{"formula": "Zn2SeTe", "sg": "P3m1, trigonal", "xc": "Stillinger-Weber (force field)", "cell volume per atom [Å3/atom]": 25.6}
{"formula": "SnGeSeTe", "sg": "Cm, monoclinic", "xc": "DFT (PBEsol)", "cell volume per atom [Å3/atom]": 26.2}
{"formula": "As2Se3", "sg": "C2/m", "xc": "PBE+D3(BJ)", "cell volume per atom [Å3/atom]": 22.8, "experimental value": "volume 23.13 Å³/atom (diffraction)"}
{"formula": "B1 HfC", "xc": "DFT-LDA", "cell volume per atom [Å3/atom]": 12.0}
{"formula": "CdZn2S3", "sg": "Cmc2_1, orthorhombic", "xc": "DFT (PBE)", "cell volume per atom [Å3/atom]": 22.0}
{"formula": "BiFe4Ta4Sb3", "sg": "P-43m, cubic", "xc": "MACE-MPA-0 (machine-learned potential)", "cell volume per atom [Å3/atom]": 17.3}
{"formula": "cubic HfSrO3", "sg": "Pm-3m, cubic", "xc": "DFT (PBEsol)", "cell volume per atom [Å3/atom]": 13.7}
{"formula": "zinc-blende AlP", "sg": "F-43m", "xc": "r2SCAN meta-GGA", "cell volume per atom [Å3/atom]": 20.6}
{"formula": "Bi2Li3Na3", "sg": "P-6m2, hexagonal", "xc": "DFT (PBE)", "cell volume per atom [Å3/atom]": 26.8}
{"formula": "Hf2NbN3", "sg": "Immm", "xc": "DFT (PBEsol)", "cell volume per atom [Å3/atom]": 11.1}
{"formula": "TiHfO4", "sg": "I4_1/a, tetragonal", "xc": "MACE-MPA-0 (machine-learned potential)", "cell volume per atom [Å3/atom]": 10.9}
{"formula": "InGaZnO4", "sg": "R3m", "xc": "vdW-DF-cx", "cell volume per atom [Å3/atom]": 12.0}